DFT results

C4H5BrN2O (P-1); r2SCAN+D4; volume per atom: 11.0 Å3/atom; vs measured: volume 11.53 Å³/atom (293 K, diffraction)
RuBaSbO6 (P312); DFT-r2SCAN; volume per atom: 15.5 Å3/atom
PdIrSr (Imma); DFT-r2SCAN; volume per atom: 19.5 Å3/atom
ZrU2 (P6/mmm); LDA+SOC; volume per atom: 19.5 Å3/atom
NaAlSi (P4/nmm), +1% biaxial strain in the (001) plane; PET-OMat-S (machine-learned potential); volume per atom: 21.3 Å3/atom; vs measured: unstrained NaAlSi (P4/nmm): volume 21.03 Å³/atom (diffraction)
CoRuSc4 (P4/mmm); DFT-PBEsol; volume per atom: 18.8 Å3/atom
rhombohedral samarium oxyfluoride; DFT-PBEsol; volume per atom: 13.9 Å3/atom
HgCd4S4Te (Cm), biaxially strained by +0.8% in the (001) plane; DFT-PBEsol; volume per atom: 26.7 Å3/atom